formula & symmetry & theory & compression modulus [GPa] & measured \\
\hline
Au2AgZn & P4/mmm & DFT (PBEsol) & 144 & - \\
Hf5Pd & P4/mmm & r2SCAN meta-GGA & 118 & - \\
ordered MgSi0.5Ge0.5P0.5Sb1.5 & P1 & PET-OMAD-S (machine-learned potential) & 48 & - \\
akimotoite (MgSiO3) & R-3 & PET-OMAD-S (machine-learned potential) & 197 & bulk modulus = 212 GPa (ilmenite, Brillouin scattering) \\
Ca2PdPtGa4Sn2 & Amm2 & HSE06 hybrid DFT & 72 & - \\
CdCN2 & R-3m & r2SCAN meta-GGA & 99 & - \\
Mg6TiO8 & Fm-3m & rigid-ion Morse (force field) & 141 & - \\
Ir2AuZn3 & Cmmm & PET-OMAD-S (machine-learned potential) & 193 & - \\